First-principles data

Calculations on Si5C3Ge2 (R3m) ((0001) biaxial strain, ε = -1%) with PBEsol yield a V/N of 13.3 A^3/atom.
With rigid-ion Morse (force field), we obtain for Ba2TiSnO6 (Pmm2) (-0.8% uniaxial strain along [001]) (remark: doubtful) a V/N of 13.4 A^3/atom.
Calculations on InGa3TeSe3 (P3m1) with r2SCAN+rVV10 yield a V/N of 27.2 A^3/atom.
Calculations on α-cristobalite SiO2 (P41212) with rigid-ion Morse (force field) yield a V/N of 13.3 A^3/atom. In the lab, SiO2 (P41212) shows a volume of 14.35 Å³/atom (diffraction).
With PET-OMAD-S (machine-learned potential), we obtain for HfNi2Si2 (I4/mmm) ((001) biaxial strain, ε = -1%) a V/N of 13.1 A^3/atom.
With MACE-MPA-0 (machine-learned potential), we obtain for HfZr2NbN4 (R3m) ([0001] axis strained uniaxially by -0.75%) a V/N of 11.8 A^3/atom.
With SevenNet-l3i5 (machine-learned potential), we obtain for KLaTi2O6 (Fm-3m) a V/N of 12.2 A^3/atom.
Calculations on WS3 (P4/ncc) with PET-OMat-S (machine-learned potential) (remark: doubtful: it relaxed to a cell whose proportions differ from the given one's by over 8%) yield a V/N of 27.9 A^3/atom.
With PBE, we obtain for CuCoAl2 (P4/mmm) a V/N of 12.5 A^3/atom.
Calculations on GeTe (F-43m) with PW91 yield a V/N of 38.4 A^3/atom. As measured, GeTe (Fm-3m) has a volume of 27.16 Å³/atom (diffraction).
With PBE+D3(BJ), we obtain for FeNbS4 (P-6m2) a V/N of 17.1 A^3/atom.
Calculations on MoFeP (Pnma) with PBEsol yield a V/N of 11.8 A^3/atom.
Calculations on Hf2Co12P7 (P-6) (ferromagnetic (0001) planes stacked antiferromagnetically) with PBEsol yield a V/N of 11.1 A^3/atom.
With PBEsol, we obtain for ordered PtGe0.125Si0.875 (Pm) ((100) biaxial strain, ε = -1.5%) a V/N of 14.8 A^3/atom.
Calculations on HfTi2VO8 (Cmmm) ((010) biaxial strain, ε = -1.6%) with LDA yield a V/N of 10.1 A^3/atom.
With LDA, we obtain for B4NPAs2 (Pmm2) (at 4.5 GPa) a V/N of 12.8 A^3/atom.
Calculations on ordered Hf0.25Ti0.75N (Cmmm) ((100) biaxial strain, ε = +2%) with GFN1-xTB (tight binding) yield a V/N of 9.6 A^3/atom.
Calculations on TiTaNbC3 (I4mm) with SevenNet-l3i5 (machine-learned potential) yield a V/N of 11.0 A^3/atom.
With PBEsol, we obtain for weberite-type Y3TaO7 (C2221) ((001) biaxial strain, ε = +3%) a V/N of 13.6 A^3/atom. In the lab, unstrained Y3TaO7 (C2221) shows a volume of 13.17 Å³/atom (diffraction).
Calculations on GeSi2O6 (C222) ([001] axis strained uniaxially by -2%) with rigid-ion Morse (force field) yield a V/N of 14.8 A^3/atom.
Calculations on Pt3Ni3Sn2 (P-4m2) with PBEsol yield a V/N of 14.4 A^3/atom.
With LDA, we obtain for MoReS4 (Cm) a V/N of 16.6 A^3/atom.
With PBE, we obtain for Hf2GeSiO8 (I-4) (-1% biaxial strain in the (100) plane) a V/N of 10.1 A^3/atom.
Calculations on ThTc2Si2 (I4/mmm) (-0.8% biaxial strain in the (001) plane) with PBEsol yield a V/N of 17.3 A^3/atom.